SevenNet-l3i5 (machine-learned potential) predicts that SrPbTe2 (P-31m) has a volume of 37.3 Å³ per atom. r²SCAN predicts that InGa2BNP3 (P1, No. 1) has a volume of 16.6 Å³ per atom. MACE-MPA-0 (machine-learned potential) predicts that Nb2Co3Al (P63/mmc, No. 194) has a volume of 13.2 Å³ per atom. EAM (force field) gives W2Cu3Pt9Ni2 (Fmm2, No. 42) a volume of 14.0 Å³ per atom. LDA predicts that Hg6ZnCdTe8 (P1) has a volume of 31.8 Å³ per atom. r²SCAN gives Sc3Ir2Ni (P4/mmm, No. 123) a volume of 16.4 Å³ per atom. MACE-MPA-0 (machine-learned potential) predicts that Mg2Ag2BiSb (Imma) has a volume of 23.2 Å³ per atom. r²SCAN predicts that LiLuS2 (R-3m) has a volume of 19.4 Å³ per atom. r²SCAN gives RbNaMg2Bi2 (P4mm, No. 99) a volume of 33.9 Å³ per atom. In the lab, SrMoO4 (I41/a) shows a volume of 14.55 Å³/atom (diffraction). HSE gives SrMoO4 (Cmcm) a volume of 16.8 Å³ per atom. In the lab, AuCu3 (Pm-3m) shows a volume of 13.08 Å³/atom (diffraction). MACE-MPA-0 (machine-learned potential) gives auricupride (AuCu3) a volume of 13.6 Å³ per atom. GGA-PBEsol gives Mg2NiSi (P63/mmc, No. 194) a volume of 15.5 Å³ per atom. vdW-DF3-opt1 predicts that HfTaZr (P3m1, No. 156) has a volume of 20.2 Å³ per atom. As measured, AgInO2 (R-3m) has a volume of 14.63 Å³/atom (diffraction). GAM gives 3R-AgInO2 a volume of 15.9 Å³ per atom. MACE-MPA-0 (machine-learned potential) predicts that YInSn (P3m1, No. 156) has a volume of 27.4 Å³ per atom. LDA gives BiInTe3 (Cm, No. 8) a volume of 31.4 Å³ per atom. PET-OMat-S+D3(BJ) (machine-learned potential) predicts that Mg2VBr6 (C2/m, No. 12) has a volume of 25.8 Å³ per atom. MACE-MPA-0 (machine-learned potential) predicts that WPt3 (I4/mmm, No. 139) has a volume of 15.5 Å³ per atom. EAM (force field) gives Co4Ni (Immm, No. 71) a volume of 11.6 Å³ per atom. rVV10 predicts that CaPb2O2Cl2 (C2/m, No. 12) has a volume of 22.9 Å³ per atom. optPBE-vdW gives ilmenite-type SnTiO3 (R-3, No. 148) a volume of 16.2 Å³ per atom. GGA-PBEsol predicts that CN (Pnnm, No. 58) has a volume of 6.1 Å³ per atom. PET-MAD-S 1.6 (machine-learned potential) predicts that YRhBi2 (P4/nmm) has a volume of 24.6 Å³ per atom. PET-MAD-S 1.6 (machine-learned potential) predicts that AuCu4 (I4/mmm, No. 139) has a volume of 12.8 Å³ per atom. GGA-PBEsol predicts that Rh2Ni3 (Immm, No. 71) has a volume of 11.7 Å³ per atom. GGA-PBEsol gives BaAuBiSe3 (P21/m, No. 11) a volume of 27.9 Å³ per atom. r²SCAN predicts that TiCrC (R3m, No. 160) has a volume of 11.3 Å³ per atom. MACE-MPA-0 (machine-learned potential) gives Au4Zn (R-3m, No. 166) a volume of 17.5 Å³ per atom. r²SCAN+rVV10 predicts that La2TaN3O (Immm, No. 71) has a volume of 14.7 Å³ per atom. GGA-PBEsol predicts that Na4InRh3Se8 (R-3m, No. 166) has a volume of 21.0 Å³ per atom. GGA-PBEsol predicts that Ba2VSe4 (P21/m) has a volume of 28.8 Å³ per atom. r²SCAN gives K4InGa3S8 (P1, No. 1) a volume of 26.4 Å³ per atom.